monoclinic Ba2O2Te (C2/m, monoclinic) was studied in MS-PBEl, where its formation energy equals -1.83 eV per atom.
trigonal InGa3P2As2 (P3m1, trigonal) was studied in PET-OMat-S (machine-learned potential), where its formation energy equals -0.30 eV per atom.
Within optPBE-vdW, tetragonal HfZrSi2As2 (P4mm, tetragonal) is found to have a formation energy of -0.69 eV per atom.
Ru3RhSn8 (P422) was studied in HSE06, where its formation energy equals -0.28 eV per atom.
Within HSE06, hexagonal ZrPdIn (P6_3/mmc, hexagonal) is found to have a formation energy of -0.71 eV per atom.
orthorhombic RhPtZnGa (Pmmm, orthorhombic) was studied in PBEsol, where its formation energy equals -0.61 eV per atom.
rhombohedral NbCo3Si4 (R3, rhombohedral) was studied in PBEsol, where its formation energy equals -0.46 eV per atom.
Within PET-OMat-S (machine-learned potential), Ca2In3GaTe8 (Pm) is found to have a formation energy of -0.67 eV per atom.
Within PET-OMAD-S (machine-learned potential), cubic InGa2Sn (Fm-3m, cubic) is found to have a formation energy of 0.05 eV per atom.
Within PBEsol+D3(BJ), tetragonal ordered InAs0.8Sb0.2 (I-4, tetragonal) is found to have a formation energy of -0.12 eV per atom.
Within r2SCAN+D3(BJ)-ATM, cubic Ba2AlTaO6 (Fm-3m, cubic) is found to have a formation energy of -3.34 eV per atom.
monoclinic Li2Al2SSe3 (C2, monoclinic) was studied in PET-OMAD-S (machine-learned potential), where its formation energy equals -1.11 eV per atom.
Within r2SCAN, rhombohedral Mg4HgSSe4 (R3m, rhombohedral) is found to have a formation energy of -1.25 eV per atom.
Al2BiPTe4 (P2/m) was studied in PBEsol, where its formation energy equals -0.01 eV per atom.
As measured, PtSi (Pnma) has a formation enthalpy of -120 kJ/mol (298.15 K). Within r2SCAN+SOC, orthorhombic PtSi (Pnma) is found to have a formation energy of -0.66 eV per atom.
Within r2SCAN-L, Ag2B (Immm) is found to have a formation energy of 0.81 eV per atom.
monoclinic CaMgTl2I6 (Pm, monoclinic) was studied in r2SCAN+rVV10, where its formation energy equals -1.42 eV per atom.
Within r2SCAN, orthorhombic KO8 (F222, orthorhombic) is found to have a formation energy of -0.21 eV per atom.
Within r2SCAN, rhombohedral CdGaSbSe (R3m, rhombohedral) is found to have a formation energy of -0.49 eV per atom.
MoNi (P21/m) was studied in PET-OMat-S (machine-learned potential), where its formation energy equals -0.04 eV per atom.
rhombohedral In6BAs7 (R3m, rhombohedral) was studied in LDA (remark: doubtful: it includes the strain energy of another functional's geometry), where its formation energy equals -0.01 eV per atom.
Within PET-OMAD-S (machine-learned potential), rhombohedral Ta2WN3 (R32, rhombohedral) is found to have a formation energy of -1.05 eV per atom.
monoclinic Sc4InGaN6 (P2/m, monoclinic) was studied in rev-vdW-DF2 (remark: doubtful: it includes the strain energy of another functional's geometry), where its formation energy equals -1.43 eV per atom.
Within PBEsol, PoAlGaO4 (I-4m2) is found to have a formation energy of -1.79 eV per atom.
Within r2SCAN, tetragonal In4PN2Sb (P-4m2, tetragonal) is found to have a formation energy of 0.06 eV per atom.
Within mBEEF, rhombohedral Al8PAs5Sb2 (R3m, rhombohedral) (remark: doubtful: it includes the strain energy of another functional's geometry) is found to have a formation energy of -0.54 eV per atom.
orthorhombic CuPb2P3 (Imm2, orthorhombic) was studied in LDA (remark: doubtful: it includes the strain energy of another functional's geometry), where its formation energy equals 0.18 eV per atom.
InGaSe2 (Cm) was studied in r2SCAN+rVV10, where its formation energy equals -0.60 eV per atom.
Within vdW-DF3-opt1, Hf2SSeTe2 (Imm2) is found to have a formation energy of -0.98 eV per atom.
Within PET-OMAD-S (machine-learned potential), monoclinic MgCdHgTe3 (Cm, monoclinic) is found to have a formation energy of -0.44 eV per atom.
Within revTPSS, trigonal HfMoS3Te (P3m1, trigonal) (remark: doubtful: it includes the strain energy of another functional's geometry) is found to have a formation energy of -0.96 eV per atom.
Within PBEsol, monoclinic Au3Co2NiO6 (C2/m, monoclinic) (remark: not the ground state) is found to have a formation energy of -0.72 eV per atom.